First-principles data

## NaAuCdSiS2Se2 (space group P1), cell parameters taken from NaAgCdSiS2Se2
GGA-PBEsol results
static dielectric constant: 10.4

## SrCaZn2Cl8 (space group I-4), +3.6% shear strain between [001] and [110]
r²SCAN results
static dielectric constant: 8.9

## InAlPAs (space group P3m1), [1-100], [0001] shear strain component = +1.5%
GGA-PBEsol results
remark: doubtful
static dielectric constant: 12.7

## KRb3Br2Cl2F4 (space group Amm2)
GGA-PBEsol results
static dielectric constant: 8.8

## LuScCu2O4 (space group P-3m1)
GGA-PBEsol results
static dielectric constant: 13.2

## Cs2PbCl2At2 (space group I4/mmm)
r²SCAN results
static dielectric constant: 10.9

## Rb2KCl3 (space group P-3m1)
GGA-PBEsol results
static dielectric constant: 5.3

## Mg2AgGaSe4 (space group I-42m), [100], [001] shear strain component = +3.38%
GGA-PBEsol results
remark: doubtful
static dielectric constant: 9.0

## Zn2Sc3InO8 (space group R-3m), on the lattice of Zn2Al3InO8
r²SCAN+D3(BJ)-ATM results
static dielectric constant: 10.9

## NaBaHgBi (space group F-43m)
GGA-PBEsol results
remark: doubtful
static dielectric constant: 39.2

## Rb2PdTe2 (space group Immm)
SG4 results
remark: doubtful
static dielectric constant: 11.2

## InScAl3N5 (space group R3m)
r²SCAN results
static dielectric constant: 10.0

## Ga3BP3Sb (space group Amm2)
GGA-PBEsol results
remark: doubtful
static dielectric constant: 13.5

## InGaAs2O8 (space group P-1)
GGA-PBEsol results
remark: doubtful
static dielectric constant: 19.3

## Cu3TaSe2STe (space group Cm)
r²SCAN results
static dielectric constant: 7.2

## Be2Si2P3Sb (space group C2)
N12 results
remark: doubtful
static dielectric constant: 11.2

## KIBr2 (space group R-3m)
r²SCAN results
static dielectric constant: 5.8

## Li2O (space group Pnma), +2.4% biaxial strain in the (001) plane, other dimensions held
r²SCAN+D3(BJ)-ATM results
static dielectric constant: 15.8
experiment: Li2O (Fm-3m): static permittivity 8.06 (by infrared reflectivity, on a single crystal)

## In3GaAlP5 (space group Imm2)
GGA-PBEsol results
remark: doubtful
static dielectric constant: 13.1

## SnSi4C5 (space group Imm2)
GGA-PBEsol results
remark: doubtful
static dielectric constant: 11.3

## orthorhombic perovskite LaInO3
GGA-PBEsol results
static dielectric constant: 26.3
experiment: static permittivity 23.7 (orthorhombic perovskite, single crystal)

## In2Ga2AlN5 (space group I-4m2)
GGA-PBEsol results
remark: doubtful
static dielectric constant: 11.7

## Na2LiAg3C6 (space group R32), uniaxial [11-20] strain of +2.25%
GGA-PBEsol results
static dielectric constant: 5.4

## Rb2LiTlCl6 (space group Fm-3m)
r²SCAN+D4 results
static dielectric constant: 13.3